We ran HSE06 on ordered PbTe0.5S0.5 (P4/mmm, no. 123) and found that its calculated electronic band gap is 0.5 eV. We ran rVV10 on C10H8N6 (P2_1, no. 4) and found that its mean atomic volume is 10 A^3/atom. In the lab, it shows a volume of 9.85 Å³/atom (296 K, diffraction). We ran B1WC on In1 La1 S2 (R-3m, no. 166) and found that its mean atomic volume is 28 A^3/atom. When C4H12Si (Pnma, no. 62) is calculated with r2SCAN+D3(BJ), the effective mass of electrons is 0.58 m0. When Al2Te3 (I41md) is calculated with HSE06, the calculated lowest direct bandgap is 2.680 eV, the arithmetic mean of the Voigt and Reuss shear moduli is 12.35 GPa, the Hill Young's modulus E_H is 30.72 GPa, the elastic constant C11 is 52.17 GPa, the elastic constant C12 is 10.57 GPa and the elastic constant C13 is 7.20 GPa. Experiment gives Al2Te3 (wurtzite, P63mc) an optical gap of 2.2 eV (300 K). We ran PBEsol on Br3 Y1 (P6_3/m, no. 176) and found that its hole effective mass m_h* harmonically averaged over directions is 1.123 m0. We ran LDA on ordered CdS0.25Te0.75 (P-43m, no. 215) (constrained to the Hg4STe3 lattice) and found that its calculated lowest direct bandgap is 0.440 eV. We ran OFR2 on Co1 Ni1 Pd4 Sn2 (Amm2, no. 38) and found that its magnetic moment is 0.2 Bohr magnetons per atom.